Computed values

PET-MAD-S 1.6 (machine-learned potential) gives Zn4SeTe3 in P-4m2 a mean lattice thermal conductivity at 300 K of 15.15 W/(m K), a lattice thermal conductivity across the c axis at 300 K of 15.75 W/(m K), a lattice thermal conductivity along the c axis at 300 K of 13.97 W/(m K) and a mean lattice thermal conductivity at 300 K with a single isotope of each element of 15.76 W/(m K).

PET-OMAD-S (machine-learned potential) gives MgZnO2 in P4/nmm (ε_[100] = +1.5%, uniaxial) a mean lattice thermal conductivity at 300 K of 8.741 W/(m K), a lattice thermal conductivity across the c axis at 300 K of 8.949 W/(m K), a lattice thermal conductivity along the c axis at 300 K of 8.325 W/(m K) and a mean lattice thermal conductivity at 300 K with a single isotope of each element of 8.866 W/(m K).

DFT (r2SCAN) gives YInCu2O4 in R-3m (superlattice period 1 + 1) a mean lattice thermal conductivity at 300 K of 13.03 W/(m K), a lattice thermal conductivity across the c axis at 300 K of 13.02 W/(m K), a lattice thermal conductivity along the c axis at 300 K of 13.03 W/(m K) and a mean lattice thermal conductivity at 300 K with a single isotope of each element of 13.18 W/(m K).

Experiment gives unstrained Mg2SiO4 (forsterite, Pnma) a thermal conductivity of 3 W/(m K) (ceramic, approximate typical value), a thermal conductivity of 5.573 W/(m K) and a thermal conductivity of 5.13 W/(m K) (295 K). PET-MAD-S 1.6 (machine-learned potential) gives ringwoodite (dimagnesium silicate) (ε_[111] = -1.5%, uniaxial) a mean lattice thermal conductivity at 300 K of 32.48 W/(m K), a lattice thermal conductivity across the c axis at 300 K of 31.95 W/(m K), a lattice thermal conductivity along the c axis at 300 K of 33.53 W/(m K) and a mean lattice thermal conductivity at 300 K with a single isotope of each element of 33.47 W/(m K).

PET-OMat-S+D3(BJ) (machine-learned potential) gives SiP (silicon monophosphide) in P-3m1 (-0.5% biaxial strain parallel to (0001)) a mean lattice thermal conductivity at 300 K of 63.38 W/(m K), a lattice thermal conductivity across the c axis at 300 K of 91.90 W/(m K), a lattice thermal conductivity along the c axis at 300 K of 6.343 W/(m K) and a mean lattice thermal conductivity at 300 K with a single isotope of each element of 65.08 W/(m K).

PET-MAD-S 1.6 (machine-learned potential) predicts that MgP4 (magnesium tetraphosphide) in P21/c has a mean lattice thermal conductivity at 300 K of 7.875 W/(m K) and a mean lattice thermal conductivity at 300 K with a single isotope of each element of 7.948 W/(m K).

PET-MAD-S 1.6 (machine-learned potential) predicts that wurtzite beryllium telluride has a mean lattice thermal conductivity at 300 K of 52.80 W/(m K), a lattice thermal conductivity across the c axis at 300 K of 52.72 W/(m K), a lattice thermal conductivity along the c axis at 300 K of 52.97 W/(m K) and a mean lattice thermal conductivity at 300 K with a single isotope of each element of 83.66 W/(m K).

Experiment gives unstrained CaMg2Bi2 (P-3m1) a thermal conductivity of 2.91 W/(m K) (polycrystal, 295 K, less the electrons' part, measured total less Wiedemann-Franz electronic part). Experiment gives unstrained CaMg2Bi2 (P-3m1) a thermal conductivity of 2.9 W/(m K) (polycrystal, 302 K, less the electrons' part). PET-OMAD-S (machine-learned potential) predicts that CaMg2Bi2 in P-3m1 (-1.5% biaxial strain in the (0001) plane) has a mean lattice thermal conductivity at 300 K of 3.836 W/(m K), a lattice thermal conductivity across the c axis at 300 K of 3.731 W/(m K), a lattice thermal conductivity along the c axis at 300 K of 4.045 W/(m K) and a mean lattice thermal conductivity at 300 K with a single isotope of each element of 3.848 W/(m K).

PET-OMAD-S (machine-learned potential) predicts that Ga2PBi in P-4m2 has a mean lattice thermal conductivity at 300 K of 7.904 W/(m K), a lattice thermal conductivity across the c axis at 300 K of 8.519 W/(m K), a lattice thermal conductivity along the c axis at 300 K of 6.675 W/(m K) and a mean lattice thermal conductivity at 300 K with a single isotope of each element of 7.968 W/(m K).

In the lab, InSe (γ, R3m) shows a thermal conductivity of 1.74 W/(m K) (along c) and a thermal conductivity of 10.42 W/(m K) (in the basal plane). PET-OMAD-S+D3(BJ) (machine-learned potential) predicts that ε-indium(II) selenide has a mean lattice thermal conductivity at 300 K of 5.662 W/(m K), a lattice thermal conductivity across the c axis at 300 K of 7.695 W/(m K), a lattice thermal conductivity along the c axis at 300 K of 1.597 W/(m K) and a mean lattice thermal conductivity at 300 K with a single isotope of each element of 5.761 W/(m K).

DFT (r2SCAN) predicts that MgZn2S2Se in I-4m2 (strained +1.5% in shear between [110] and [001]) has a mean lattice thermal conductivity at 300 K of 11.92 W/(m K), a lattice thermal conductivity across the c axis at 300 K of 13.07 W/(m K) and a mean lattice thermal conductivity at 300 K with a single isotope of each element of 12.32 W/(m K).

DFT (r2SCAN) gives CdHg2S2Se in Cmc21 (remark: doubtful) a mean lattice thermal conductivity at 300 K of 0.637 W/(m K) and a mean lattice thermal conductivity at 300 K with a single isotope of each element of 0.639 W/(m K).

PET-OMat-S (machine-learned potential) predicts that MgCd2S3 in P-3m1 has a mean lattice thermal conductivity at 300 K of 1.592 W/(m K), a lattice thermal conductivity across the c axis at 300 K of 1.697 W/(m K), a lattice thermal conductivity along the c axis at 300 K of 1.381 W/(m K) and a mean lattice thermal conductivity at 300 K with a single isotope of each element of 1.597 W/(m K).

DFT (r2SCAN) predicts that Pb2Ge3 in R3m (remark: metallic, and in good metals electrons carry most of the heat; the lattice part leaves out scattering by electrons, so may be too high) has a mean lattice thermal conductivity at 300 K of 8.031 W/(m K), a lattice thermal conductivity across the c axis at 300 K of 9.230 W/(m K) and a mean lattice thermal conductivity at 300 K with a single isotope of each element of 8.213 W/(m K).

PET-OMat-S (machine-learned potential) predicts that SnSi4 in C2/m has a mean lattice thermal conductivity at 300 K of 33.63 W/(m K) and a mean lattice thermal conductivity at 300 K with a single isotope of each element of 36.23 W/(m K).

Measurements on unstrained CaF2 (fluorite, Fm-3m) find a thermal conductivity of 9.7 W/(m K) (300 K). PET-OMat-S (machine-learned potential) predicts that fluorite calcium difluoride (+3% biaxial strain parallel to (110)) has a mean lattice thermal conductivity at 300 K of 4.079 W/(m K) and a mean lattice thermal conductivity at 300 K with a single isotope of each element of 4.086 W/(m K).

In the lab, Ga2Te3 (F-43m) shows a thermal conductivity of 0.013 W/(cm K). PET-MAD-S 1.6 (machine-learned potential) predicts that Ga2Te3 (gallium sesquitelluride) in Imm2 has a mean lattice thermal conductivity at 300 K of 4.934 W/(m K) and a mean lattice thermal conductivity at 300 K with a single isotope of each element of 5.074 W/(m K).

As measured, unstrained BaO (Fm-3m) has a thermal conductivity of 2.3 W/(m K) (300 K) and a thermal conductivity of 3 W/(m K) (300 K, experimental value quoted from Landolt-Börnstein). DFT (r2SCAN) predicts that rock-salt baria (-0.5% biaxial strain parallel to (001)) has a mean lattice thermal conductivity at 300 K of 3.851 W/(m K), a lattice thermal conductivity across the c axis at 300 K of 3.881 W/(m K), a lattice thermal conductivity along the c axis at 300 K of 3.791 W/(m K) and a mean lattice thermal conductivity at 300 K with a single isotope of each element of 3.857 W/(m K).

PET-OMat-S (machine-learned potential) predicts that chalcopyrite copper aluminum selenide in I-42d has a mean lattice thermal conductivity at 300 K of 3.796 W/(m K), a lattice thermal conductivity across the c axis at 300 K of 3.699 W/(m K), a lattice thermal conductivity along the c axis at 300 K of 3.990 W/(m K) and a mean lattice thermal conductivity at 300 K with a single isotope of each element of 3.823 W/(m K).

In the lab, TlBiS2 (R-3m) at ambient pressure shows a thermal conductivity of 0.875 W/(m K) (300 K). PET-OMat-S (machine-learned potential) gives TlBiS2 in R-3m (at 0.5 GPa) (remark: doubtful) a mean lattice thermal conductivity at 300 K of 0.984 W/(m K), a lattice thermal conductivity across the c axis at 300 K of 1.093 W/(m K), a lattice thermal conductivity along the c axis at 300 K of 0.766 W/(m K) and a mean lattice thermal conductivity at 300 K with a single isotope of each element of 0.985 W/(m K).

PET-OMAD-S+D3(BJ) (machine-learned potential) predicts that Al4P3As in R3m (at a pressure of 6 GPa) has a mean lattice thermal conductivity at 300 K of 28.69 W/(m K), a lattice thermal conductivity across the c axis at 300 K of 34.17 W/(m K) and a mean lattice thermal conductivity at 300 K with a single isotope of each element of 28.69 W/(m K).

Measurements on GaN (hexagonal, P63mc) find a thermal conductivity of 210 W/(m K). PET-OMat-S (machine-learned potential) predicts that zinc-blende gallium mononitride in F-43m has a mean lattice thermal conductivity at 300 K of 194.4 W/(m K) and a mean lattice thermal conductivity at 300 K with a single isotope of each element of 277.8 W/(m K).

PET-MAD-S 1.6 (machine-learned potential) predicts that InGaP2 in Pmc21 has a mean lattice thermal conductivity at 300 K of 47.92 W/(m K) and a mean lattice thermal conductivity at 300 K with a single isotope of each element of 49.16 W/(m K).

PET-OMat-S (machine-learned potential) gives 2H-silver aluminium oxide a mean lattice thermal conductivity at 300 K of 33.68 W/(m K), a lattice thermal conductivity across the c axis at 300 K of 35.45 W/(m K), a lattice thermal conductivity along the c axis at 300 K of 30.15 W/(m K) and a mean lattice thermal conductivity at 300 K with a single isotope of each element of 34.15 W/(m K).